DFT results

V6AlSn (space group Pm-3), no spin by r2SCAN meta-GGA -> mean atomic volume 14.4 Å3/atom
Ba₅(BO₃)₃(CN) (space group C222₁), (130) facet by r2SCAN meta-GGA -> surface energy γ 0.76 J m-2
Tb₂Ti₂O₅S₂ (space group I4/mmm) by r2SCAN meta-GGA -> ρ 5.65 g/cm³, formation energy with respect to competing phases -39 meV per atom
MnMoN2 (space group Pbcm), (104) surface by r2SCAN meta-GGA -> surface energy γ 2.28 J m-2
ordered TlTe₀.₅S₁.₅ (space group Pnma) by r²SCAN+rVV10 -> mean atomic volume 27.2 Å3/atom [experiment: volume = 27.41 Å³/atom (293 K, diffraction)]
Y16FeW7O48 (space group P1) by r2SCAN meta-GGA (remark: the magnetic order is undecided) -> net spin moment 0.06 μB/atom
Mo₃₂OS₆₃ (space group P3m1) by HSE06 hybrid DFT -> calculated band gap 1.43 eV
MgRh₂S₄ (space group Fd3̄m) by r2SCAN meta-GGA -> net spin moment 0.00 μB/atom